Zr3O4S2 [Imm2, #44]
functional: r2SCAN meta-GGA
calculated electronic band gap: 2.7 eV

alumina [Pna2_1, #33]
functional: HSE06 hybrid DFT
calculated electronic band gap: 7.0 eV
experiment: Al2O3 (phase not stated): band gap 8.8 eV (direct)

LiLa(SO4)2 [P-3m1]
functional: HSE06 hybrid DFT
calculated electronic band gap: 6.9 eV

SrZn(CO3)2 [I-42d, #122]
functional: HSE06 hybrid DFT
calculated electronic band gap: 6.2 eV

α-pentalithium gallate
functional: HSE06 hybrid DFT
calculated electronic band gap: 5.7 eV

Li5Cu9Al2Si4 [P-4m2, #115]
functional: r2SCAN meta-GGA
calculated electronic band gap: 0.0 eV

Mg4Pt3H2 [I4/mmm, #139]
functional: r2SCAN meta-GGA
calculated electronic band gap: 0.0 eV

cesium silver antimony chloride double perovskite [Fm-3m, #225]
functional: HSE06 hybrid DFT
calculated electronic band gap: 2.2 eV

Cs4CaNi3F12 [R-3m, #166]
functional: r2SCAN meta-GGA
calculated electronic band gap: 3.4 eV

LiGaB2O5 [P-1, #2]
functional: DD-r²SCANH with spin-orbit coupling
calculated electronic band gap: 8.5 eV

Sr2CoSbO6 [P-1, #2]
functional: r2SCAN meta-GGA
calculated electronic band gap: 0.8 eV

Cu3VO4 [C2/c]
functional: r2SCAN meta-GGA
calculated electronic band gap: 0.6 eV
experiment: Cu3VO4 (I-42m): optical gap 1.17 eV (roughly, at an unstated temperature, by diffuse reflectance, on a powder)